Calculated properties

Q: What does DFT (r2SCAN) give for In2NAs (Pmc21)?
A: The volume is 21.2 Å³/atom.

Q: What does mBEEF give for Ga4Ge2SeS (I-4, tetragonal) (remark: doubtful: the cell isn't fully relaxed)?
A: The volume is 23.0 Å³/atom.

Task: estimate the MACE-MPA-0 (machine-learned potential) result for W6CoRh5 (P1).
Answer: volume 14.6 Å³/atom

Task: estimate the r²SCAN-L result for rock-salt ScN (Fm-3m, cubic).
Answer: volume 11.4 Å³/atom
Experiment gives ScN (Fm-3m) a volume of 11.39 Å³/atom (diffraction).